First-principles data

Within LAK, NaOsO3 (Pnma) is found to have an atomic volume of 11.0 A^3/atom.

Dy2O3 (Ia-3) was studied in GGA-PBEsol, where its atomic volume equals 14.7 A^3/atom. When it is measured, the volume is 15.01 Å³/atom (diffraction).

Within revPBE, monoclinic BiMnO$_{3}$ (C2/c) is found to have an atomic volume of 12.9 A^3/atom.

RhSi (P2$_{1}$/c) was studied in PET-OMATPES (a learned potential that was trained on r²SCAN), at its own relaxed structure and not DFT's, where its atomic volume equals 13.3 A^3/atom. Experimentally, RhSi (P21/c) has a volume of 13.04 Å³/atom (diffraction).

Within MS2, α-CaSiN$_{2}$ is found to have an atomic volume of 12.0 A^3/atom. Experiment gives it a volume of 12.11 Å³/atom (150 K, diffraction).

FeBr$_{2}$ (P$\bar{3}$m1) was studied in RPBE (remark: it relaxed far from the starting structure), where its atomic volume equals 33.1 A^3/atom. Experimentally, it has a volume of 25.63 Å³/atom (293 K, diffraction).

Within r²SCAN, Mg7Si4O14(OH)2 (C2) is found to have an atomic volume of 9.3 A^3/atom. In the lab, Mg7Si4O14(OH)2 (Pmma) shows a volume of 9.28 Å³/atom (diffraction).

Within GGA-PBE, farringtonite Mg$_{3}$(PO$_{4}$)$_{2}$ (P2$_{1}$/c) is found to have an atomic volume of 12.7 A^3/atom. Experimentally, it has a volume of 12.18 Å³/atom (diffraction).

CsCl-type ScPd was studied in B3LYP, where its atomic volume equals 18.5 A^3/atom. Experimentally, it has a volume of 17.69 Å³/atom (diffraction).

Within vdW-DF2, eskolaite (Cr$_{2}$O$_{3}$) is found to have an atomic volume of 10.3 A^3/atom. Experiment gives it a volume of 9.62 Å³/atom (diffraction).

Within B3LYP, AlCl3 (C2/m) (remark: it relaxed far from the starting structure) is found to have an atomic volume of 39.1 A^3/atom. As measured, AlCl3 (C2/m) has a volume of 22.09 Å³/atom (diffraction).

Within B3LYP, Tl$_{3}$PS$_{4}$ (Pnma) (remark: it relaxed far from the starting structure) is found to have an atomic volume of 32.6 A^3/atom. In the lab, it shows a volume of 26.53 Å³/atom (diffraction).

gamma′-Fe$_{4}$N (Pm$\bar{3}$m) was studied in AM05, where its atomic volume equals 9.9 A^3/atom. In the lab, Fe4N (P-43m) shows a volume of 10.89 Å³/atom (diffraction).

A15 Nb$_{3}$Ge was studied in OFR2, where its atomic volume equals 16.8 A^3/atom. When it is measured, the volume is 17.25 Å³/atom (diffraction).

cubic ZrO$_{2}$ was studied in optB86b-vdW, where its atomic volume equals 11.0 A^3/atom. Experiment gives it a volume of 10.99 Å³/atom (diffraction).

MgAl$_{2}$O$_{4}$ spinel was studied in BLYP, where its atomic volume equals 9.9 A^3/atom. In experiments on MgAl2O4 (Fd-3m), the volume is 9.42 Å³/atom (diffraction).

PrFe4P12 (Im-3) was studied in PBE0, where its atomic volume equals 13.7 A^3/atom. Measurements on it find a volume of 14.03 Å³/atom (diffraction).

α-Mg$_{3}$Bi$_{2}$ was studied in optB86b-vdW, where its atomic volume equals 28.0 A^3/atom.

B19 MoPt was studied in RPBE, where its atomic volume equals 15.6 A^3/atom.

α-Ta2C (P-3m1) was studied in GGA-PBEsol, where its atomic volume equals 13.6 A^3/atom. Experiment gives Ta2C (P-3m1) a volume of 13.77 Å³/atom (293 K, diffraction).

full-Heusler Ru$_{2}$HfSn was studied in B3LYP, where its atomic volume equals 16.9 A^3/atom.

tetragonal CsPb2Br5 (I4/mcm) was studied in rev-vdW-DF2, where its atomic volume equals 33.7 A^3/atom.

Within vdW-DF-cx, alpha-Nb$_{2}$C (Pnma) is found to have an atomic volume of 13.8 A^3/atom.

Within PBEsol, at 300 K with vibrations, on the crystal relaxed again in that, In (I4/mmm) is found to have an atomic volume of 26.2 A^3/atom. In experiments on it, the volume is 26.02 Å³/atom (diffraction).

PrLuSe$_{3}$ (Cmcm) was studied in optB88-vdW, where its atomic volume equals 26.4 A^3/atom. Experimentally, it has a volume of 25.67 Å³/atom (193 K, diffraction).

Within AM05, vacancy-ordered double perovskite Cs2TeBr6 (Fm-3m) is found to have an atomic volume of 39.4 A^3/atom. In the lab, Cs2TeBr6 (Fm-3m) shows a volume of 35.71 Å³/atom (diffraction).

Within PBE+U, VOCl (Pmmn) is found to have an atomic volume of 19.2 A^3/atom. As measured, VOCl (Pmmn) has a volume of 16.44 Å³/atom (diffraction).

Heusler Ni$_{2}$VSn was studied in revPBE+D3, where its atomic volume equals 13.2 A^3/atom. Measurements on Ni2VSn (Fm-3m) find a volume of 13.74 Å³/atom (diffraction).

Within AM05, defect chalcopyrite HgIn$_{2}$Se$_{4}$ is found to have an atomic volume of 29.1 A^3/atom. In the lab, it shows a volume of 28.00 Å³/atom (diffraction).

Within AM05, La$_{3}$Si$_{2}$ (P4/mbm) is found to have an atomic volume of 26.8 A^3/atom.

CsCl-type LuIr was studied in GGA-PBEsol, where its atomic volume equals 18.2 A^3/atom. Experiment gives LuIr (Pm-3m) a volume of 18.46 Å³/atom (diffraction).

Within revPBE+D3, corundum (Al$_{2}$O$_{3}$) is found to have an atomic volume of 8.6 A^3/atom. Experiment gives Al2O3 (R-3c) a volume of 8.48 Å³/atom (diffraction).